Formula, Symmetry, Theory, Remark, Result, observed
Ba2TbNbO6, "I4/m, #87", PBE0, -, lattice parameter a 5.961 Å; c-axis lattice parameter 8.497 Å, "a = 5.984, c = 8.482 Å (diffraction)"
MnI2, P-3m1, DFT-r2SCAN, in its own antiferromagnetic order, total magnetic moment per atom 0.00 Bohr magnetons per atom, -
Y3Sc2Al3O12, "Ia-3d, #230", r²SCAN+rVV10, -, V/N 11.6 A^3/atom, volume 11.55 Å³/atom (diffraction)
YCrO4, "I41/amd, #141", "RPBE, Reuss's bound, as under hydrostatic pressure", -, bulk modulus K 107 GPa, "bulk modulus 136 GPa (zircon, powder, 300 K, high-pressure XRD)"
Rb2Zn3(SeO3)4, "P21/c, #14", revPBE, -, V/N 20.6 A^3/atom, "volume 17.32 Å³/atom (293 K, diffraction)"
MnNb2O6, "Pbcn, #60", HSE06+D3, D3 may have made this false, calculated electronic band gap 3.70 eV, -
beta-Nb3Br8, -, r²SCAN+rVV10, with HSE06's ε∞, highest zone-centre mode frequency (LO/TO splitting included) 308 cm-1, -
LiF, -, DFT-HSE06, -, modulus of elasticity in shear (isotropic) 52.3 GPa; polycrystalline elastic modulus E 127 GPa; polycrystalline Poisson's ratio ν 0.214; C11 123 GPa; C12 49.4 GPa; C13 49.4 GPa, "shear modulus 45 GPa, Young's modulus 91 GPa, Poisson's ratio 0.214, C11 111.2 GPa (single crystal, 300 K), C12 47.67 GPa (NaCl type, single crystal, 298 K)"
rock-salt YbSe, Fm-3m, r²SCAN+D4, -, modulus of elasticity in shear (isotropic) 45.2 GPa; polycrystalline elastic modulus E 108 GPa; polycrystalline Poisson's ratio ν 0.190; C11 154 GPa; C12 9.9 GPa; C13 9.9 GPa, -
Li2WO3(TeO3), "P21/c, #14", revPBE+D3, -, formation enthalpy -1.84 eV per atom, -
α-Ti, P63/mmc, HSE06+D3, -, lattice parameter a 2.864 Å; c-axis lattice parameter 4.531 Å, "a = 2.95, c = 4.69 Å (hcp, 293 K, derived from rounded cell volume and c/a)"
claudetite (As2O3), "P21/c, #14", optB86b-vdW, -, lattice parameter a 4.526 Å; length of lattice vector b 12.841 Å; c-axis lattice parameter 6.749 Å; angle β between lattice vectors a and c 127.15 degrees, "a = 4.546, b = 13.001 Å (X-ray diffraction, on the paper's own axes)"